Simulation summary

Calculations on orthorhombic TaWIr2 intermetallic (space group Pmma) with r²SCAN yield an atomic volume of 15 Å³/atom.
With r2SCAN+rVV10, we obtain for orthorhombic manganese gallium selenide (MnGaSe3) (space group Cmc2_1) an atomic volume of 23 Å³/atom.
With r²SCAN, we obtain for cubic cesium sodium cadmium fluoride (Cs2NaCdF6) (space group Fm-3m) an atomic volume of 18 Å³/atom.
With r²SCAN, we obtain for tetragonal Hf2NbRh intermetallic (space group P4/mmm) an atomic volume of 18 Å³/atom.
Calculations on trigonal Y4In2CN (space group P-3m1) with r²SCAN yield an atomic volume of 22 Å³/atom.
Calculations on cubic barium iron antimonide (BaFe4Sb12) (space group Im-3) with r²SCAN yield an atomic volume of 23 Å³/atom.
Calculations on rhombohedral La8P3Te3S (space group R-3m) with r2SCAN+rVV10 yield an atomic volume of 32 Å³/atom.
With r2SCAN+rVV10, we obtain for monoclinic strontium terbium protactinium sulfide (Sr2TbPaS6) (space group P2_1/c) an atomic volume of 26 Å³/atom.
Calculations on trigonal cesium silver aluminum bromide (CsAgAl2Br8) (space group P-3) with r2SCAN+rVV10 yield an atomic volume of 31 Å³/atom.
Calculations on monoclinic terbium erbium iodide (TbErI6) (space group C2) with r2SCAN+rVV10 yield an atomic volume of 42 Å³/atom.
Calculations on monoclinic CaB12H12 (space group C2/c) with r²SCAN yield an atomic volume of 9 Å³/atom. As measured, it has a volume of 9.31 Å³/atom (293 K, diffraction).
With r2SCAN+rVV10, we obtain for tetragonal iron indium telluride (FeIn2Te4) (space group I-4) an atomic volume of 33 Å³/atom.
Calculations on hexagonal LaRh intermetallic (space group P6_3/mmc) with r²SCAN yield an atomic volume of 25 Å³/atom.
Calculations on triclinic C9H6FeO8 (space group P-1) with r2SCAN+rVV10 yield an atomic volume of 11 Å³/atom. In experiments on it, the volume is 11.81 Å³/atom (100 K, diffraction).
Calculations on Ag4SiS4 (space group C2) with r²SCAN yield an atomic volume of 21 Å³/atom.
With r2SCAN+rVV10, we obtain for LaBrCl (space group Cmcm) an atomic volume of 27 Å³/atom.
Calculations on rhombohedral potassium lead manganese iodide (K2PbMnI6) (space group R-3) with r2SCAN+U+rVV10 yield an atomic volume of 41 Å³/atom.
With r²SCAN, we obtain for orthorhombic manganese cobalt boride (MnCoB) (space group Pmma) an atomic volume of 9 Å³/atom.
With r²SCAN, we obtain for hexagonal GdGa2 intermetallic (space group P6/mmm) an atomic volume of 21 Å³/atom. In the lab, it shows a volume of 21.30 Å³/atom (diffraction).
With r2SCAN+rVV10, we obtain for Ca2GaBi4 (space group I4/mmm) an atomic volume of 31 Å³/atom.
With r²SCAN, we obtain for monoclinic Mg3Ag4Ga4 intermetallic (space group C2/m) an atomic volume of 18 Å³/atom.
With r²SCAN, we obtain for Y4NS3 (space group Cmmm) an atomic volume of 20 Å³/atom.
Calculations on hexagonal hafnium cobalt arsenide (HfCo6As4) (space group P-6m2) with r²SCAN yield an atomic volume of 13 Å³/atom.
Calculations on CuPCl (space group R-3m) with r2SCAN+rVV10 yield an atomic volume of 19 Å³/atom.
With r²SCAN, we obtain for NaTm(SeO4)2 (space group P-1) an atomic volume of 13 Å³/atom.
Calculations on monoclinic potassium uranium oxide (K2U2O7) (space group P2_1/c) with r²SCAN yield an atomic volume of 17 Å³/atom. Experiment gives K2U2O7 (P21) a volume of 15.93 Å³/atom (diffraction).
With r²SCAN, we obtain for monoclinic lithium calcium neptunium sulfide (Li3Ca2NpS6) (space group C2/m) an atomic volume of 21 Å³/atom.
Calculations on FrAgGeO3 (space group C2/m) with r²SCAN yield an atomic volume of 23 Å³/atom.
With r²SCAN, we obtain for triclinic LiPbP3O9 (space group P-1) an atomic volume of 13 Å³/atom. As measured, it has a volume of 12.63 Å³/atom (diffraction).
With r²SCAN, we obtain for Mg3Ir4Ga4 (space group Immm) an atomic volume of 16 Å³/atom.
Calculations on rhombohedral cobalt tin selenide (Co2Sn3Se3) (space group R-3) with r²SCAN yield an atomic volume of 21 Å³/atom.
With r²SCAN, we obtain for monoclinic MgPdSn2 intermetallic (space group P2_1/m) an atomic volume of 22 Å³/atom.